DFT results

Calculations on the (11-20) surface of HfZr2TiN4 (P-6m2) (7.7 Å film) with HSE06 yield a work function of 3.8 eV.
With HSE06, we obtain for the (10-10) surface of Sn3BiTe4 (R-3m) (4.0 Å film) a calculated band gap of 0.0 eV.
Calculations on a neutral interstitial O atom (O$_\text{i}$) in V$_2$IrC (P6$_3$/mmc) (32-atom simulation cell) with HSE06 yield a density of states within about 0.4 eV of the Fermi level of 0.429 states/eV per atom.
Calculations on a Si-on-N substitution (SiN) in CaMg$_2$N$_2$ (P$\bar{3}$m1) (1/12 substitution) with PBEsol yield a net spin moment of the cell of 1.001 μB and a largest spin moment on one atom of 0.191 μB.
With LDA, we obtain for a Se-on-Pt substitution (SePt) in PtTe (R$\bar{3}$m) (1/14 substitution) a density of states within about 0.4 eV of the Fermi level of 0.472 states/eV per atom.
With LDA, we obtain for a (10$\bar{1}$0) slab of Be$_2$Ru (P6$_3$/mmc) (7.5 Å thick) a work function of 4.9 eV.
Calculations on a neutral Ga vacancy (VGa) (site 1 of 5) in Ga$_5$Al$_3$P$_8$ (Cm) (32-site supercell, all Δμ = 0 relative to the elemental phases) with PBEsol (remark: doubtful) yield a formation energy of 4.3 eV.
Calculations on a neutral Se vacancy (VSe) (4-fold site) in Np$_2$Se$_5$ (P4$_2$/nmc) (28-atom simulation cell) with PBEsol yield a mean outward shift of the defect site's first shell of neighbours of 0.134 Å and a largest shift of a host atom of 0.135 Å.
With HISS, we obtain for a (11$\bar{2}$0) slab of InMnGaF$_6$ (P312) (10.9 Å thick) a magnetic moment of 0.6 μB per atom.
Calculations on NiCuAl (I4mm) with LDA (remark: doubtful: it includes the strain energy of another functional's geometry) yield a formation energy of -0.3 eV per atom.
Calculations on UPb$_2$TeO$_8$ (P2$_1$/c) with HSE06 yield a lattice constant a of 5.799 Å, a lattice constant b of 7.836 Å and a lattice constant c of 7.970 Å. When UPb2TeO8 (P21/c) is measured, a = 5.742, b = 7.789, c = 7.928 Å (296 K, X-ray diffraction, on the paper's own axes).
With PBEsol, we obtain for a Cd-on-Na substitution (CdNa) (site 1 of 2) in KNa$_2$SbCl$_6$ (R3) (1/8 substitution) a net spin moment of the cell of 1 μB and a largest spin moment on one atom of 0.125 μB.
Calculations on YScPd (Pnma) with PBEsol (remark: without LO-TO splitting) yield a highest zone-center phonon of 229 cm⁻¹.
Calculations on a neutral Ca-on-Fe antisite defect (CaFe) in CaFeO$_2$Cl (C2/m) (30-atom simulation cell) with PBEsol (remark: not the ground state) yield a density of states within about 0.4 eV of the Fermi level of 0.332 states/eV per atom, a spin polarisation near the Fermi level of -48.25 %, a net spin moment of the cell of 18.01 μB and a largest spin moment on one atom of 3.353 μB.
Calculations on a (100) slab of ScMo$_5$ (Cmmm) (11.1 Å thick) with HISS yield a work function of 4.5 eV.
Calculations on a Sn-on-Ag substitution (SnAg) in AgAlTe$_2$ (I$\bar{4}$2d) (1/8 substitution) with HSE06 (remark: doubtful: it includes the strain energy of another functional's geometry) yield a substitution energy of 2.6 eV.
Calculations on the (11-20) surface of Co4PdNi (P-6m2) (5.1 Å film) with BEEF-vdW (remark: doubtful: it includes the strain energy of another functional's geometry) yield a surface energy of 2.1 J/m².
With HSE12s, we obtain for a (110) slab of GaAsO$_4$ (C222$_1$) (5.0 Å thick) an ionization energy of 10.0 eV.
With PET-OMAD-S (machine-learned potential), we obtain for La$_2$YSbP (Pmc2$_1$) a shear modulus (Hill average) of 26.39 GPa, a Young's modulus (Hill average) of 68.99 GPa, a highest zone-centre vibration of the computed cell of 230.0 cm⁻¹, an energy of mixing from La2YSb2 and La2YP2 in the P4/mbm structure of 15.70 meV/atom, a Poisson's ratio (Hill average) of 0.307 and a longitudinal speed of sound in a polycrystal of 3.889 km/s.
With MACE-MPA-0 (machine-learned potential), we obtain for a neutral Zr-on-Co antisite in MgZrCo4 (F-43m) (24-atom cell, from the pure elements) a formation energy of 1.3 eV.
With r2SCAN+rVV10, we obtain for a neutral Sn self-interstitial (Sn$_\text{i}$) in Sr$_2$PdNi$_3$Sn$_4$ (P$\bar{4}$m2) (30-atom simulation cell) a density of states within about 0.4 eV of the Fermi level of 0.512 states/eV per atom.
Calculations on the (110) surface of CmO2 (Fm-3m) (9.5 Å film) with LDA+U (remark: doubtful) yield a density of states within about 0.2 eV of the Fermi level of 0.657 states/eV per atom and a spin polarisation near the Fermi level of 100 %.
Calculations on the (001) surface of A15 Fe (Pm-3n) (11.6 Å film) with r²SCAN yield a work function of 3.8 eV. When Fe (Im-3m) is measured, the work function is 4.67 eV ((001) face).
With HSE12s, we obtain for a Co-on-Ir substitution (CoIr) in ZrIrRhIn (I$\bar{4}$m2) (1/8 substitution) a density of states within about 0.4 eV of the Fermi level of 0.206 states/eV per atom.
With r²SCAN, we obtain for a (11$\bar{2}$0) slab of YHfP$_2$ (R$\bar{3}$m) (7.6 Å thick) a density of states within about 0.2 eV of the Fermi level of 0.403 states/eV per atom.
Calculations on a neutral N vacancy (VN) in PdNi$_3$N (C2/m) (30-atom simulation cell) with r²SCAN yield a density of states within about 0.4 eV of the Fermi level of 1.230 states/eV per atom.
With r2SCAN+D3(BJ), we obtain for the (100) surface of YSc2N3 (Cmcm) (17.1 Å film) an electron affinity of 2.4 eV.
With r²SCAN, we obtain for a (101) film of Sc3PdGa2 (about 9 Å thick ({310} on the underlying cubic axes), with Pb for the outermost Ga) a density of states within about 0.2 eV of the Fermi level of 0.669 states/eV per atom.
With AM05, we obtain for Pb$_4$SeTe$_2$S (Cmmm) a formation energy of -0.4 eV per atom.
With PBEsol+U, we obtain for a (001) slab of VNbO$_4$ (I4$_1$/a) (12.6 Å thick) (remark: doubtful) a magnetic moment of 0.2 μB per atom.
With PBEsol, we obtain for a (001) film of Ag$_4$SnSe$_5$ (thickness ≈ 8 Å) a work function of 4.9 eV.
With r2SCAN+D4, we obtain for a H-on-O substitution (HO) (site 3 of 3) in MgSeO$_4$ (Pnma) (1/32 substitution) a net spin moment of the cell of 1 μB and a largest spin moment on one atom of 0.330 μB.